Simulation summary

formula; space group; case; functional; remark; result; experiment
Li; Im-3m; at 1 GPa; DFT-PBE; -; "density of states within about 0.2 eV of the Fermi energy 0.472 states/eV per atom; avg. Fermi velocity v_F 8.345 10⁵ m/s; G_H 4.49 GPa; VRH Young's modulus 12.39 GPa; elastic tensor component C11 18.21 GPa; elastic tensor component C12 16.76 GPa"; "Li (Im-3m) at ambient pressure: Young's modulus = 11.47 GPa, C12 = 11.4 GPa (single crystal, 298 K, adiabatic); Li (bcc, Im-3m) at ambient pressure: shear modulus = 4.23 GPa, C11 = 13.42 GPa (single crystal, 298 K)"
α-Mg; -; -; PBE+rVV10L; -; "density of states within about 0.2 eV of the Fermi energy 0.430 states/eV per atom; orientationally averaged unscreened plasma frequency 7.714 eV; free-carrier plasma energy in the ab plane 7.559 eV; intraband plasma energy for polarisation parallel to the c axis 8.015 eV; direction-averaged ρλ 9.586 10⁻¹⁶ Ω m²; ab-plane ρ × λ 9.784 10⁻¹⁶ Ω m²"; -
Pb3Ca; Pm-3m; using the LaPb3 cell parameters; DFT-PBE; -; density of states within about 0.2 eV of the Fermi energy 0.387 states/eV per atom; -
Ta2VWC2; P3m1; -; DFT-PBEsol; -; "density of states within about 0.2 eV of the Fermi energy 0.399 states/eV per atom; G_H 140.5 GPa; VRH Young's modulus 359.7 GPa; elastic tensor component C11 497.7 GPa; elastic tensor component C12 168.4 GPa; elastic tensor component C13 156.7 GPa"; -
WAs2; C2/m; -; DFT-PBEsol; -; "density of states within about 0.2 eV of the Fermi energy 0.391 states/eV per atom; G_H 95.15 GPa; VRH Young's modulus 239.4 GPa; Voigt-Reuss-Hill Poisson ratio ν_VRH 0.258; polycrystalline P-wave velocity 5.140 km/s; transverse elastic wave velocity in the polycrystal 2.936 km/s"; -
AuLi3; Fm-3m; under uniaxial strain of +1.5% in the [001] direction; DFT-PBE; -; "density of states within about 0.2 eV of the Fermi energy 0.329 states/eV per atom; avg. Fermi velocity v_F 7.368 10⁵ m/s; strain-induced change in total energy 0.040 meV per atom; longitudinal stress in uniaxial tension (+) or compression (−) 0.147 GPa"; -
MoCo2Al; P4/mmm; -; DFT (LDA); -; "density of states within about 0.2 eV of the Fermi energy 0.450 states/eV per atom; avg. Fermi velocity v_F 4.029 10⁵ m/s"; -
hexagonal diamond Sn; P63/mmc; -; PW91; doubtful; density of states within about 0.2 eV of the Fermi energy 0.037 states/eV per atom; -
In; I4/mmm; +3% uniaxial strain along [100]; DFT-PBE; -; "density of states within about 0.2 eV of the Fermi energy 0.468 states/eV per atom; avg. Fermi velocity v_F 14.13 10⁵ m/s; orientationally averaged unscreened plasma frequency 10.06 eV; direction-averaged ρλ 7.412 10⁻¹⁶ Ω m²; longitudinal stress in uniaxial tension (+) or compression (−) 0.401 GPa"; unstrained In (I4/mmm): plasma energy = 10.9 eV (unrestricted Drude plus two-Lorentz fit)
D022 Al3Ti; -; at 3 GPa; DFT-PBE; -; "density of states within about 0.2 eV of the Fermi energy 0.430 states/eV per atom; avg. Fermi velocity v_F 4.651 10⁵ m/s"; -
body-centered cubic Na; -; -; optB88-vdW; -; "density of states within about 0.2 eV of the Fermi energy 0.433 states/eV per atom; avg. Fermi velocity v_F 11.21 10⁵ m/s"; -
Cu2WTa; Fm-3m; -; DFT (r2SCAN); -; "density of states within about 0.2 eV of the Fermi energy 1.077 states/eV per atom; avg. Fermi velocity v_F 3.084 10⁵ m/s"; -
B2 PdMg; -; -; DFT (r2SCAN); -; "density of states within about 0.2 eV of the Fermi energy 0.428 states/eV per atom; avg. Fermi velocity v_F 8.359 10⁵ m/s; orientationally averaged unscreened plasma frequency 7.814 eV; direction-averaged ρλ 8.080 10⁻¹⁶ Ω m²"; -
Mo2IrCu; Pmm2; -; DFT-PBE; -; "density of states within about 0.2 eV of the Fermi energy 0.712 states/eV per atom; avg. Fermi velocity v_F 3.848 10⁵ m/s"; -
body-centered cubic Ta; -; -; DFT-PBEsol; -; "density of states within about 0.2 eV of the Fermi energy 1.305 states/eV per atom; avg. Fermi velocity v_F 6.122 10⁵ m/s; orientationally averaged unscreened plasma frequency 9.091 eV; direction-averaged ρλ 4.126 10⁻¹⁶ Ω m²"; plasma energy = 7.2 eV (295 K, Drude fit)
niccolite (NiAs); -; -; WC; -; "density of states within about 0.2 eV of the Fermi energy 0.551 states/eV per atom; avg. Fermi velocity v_F 5.763 10⁵ m/s"; -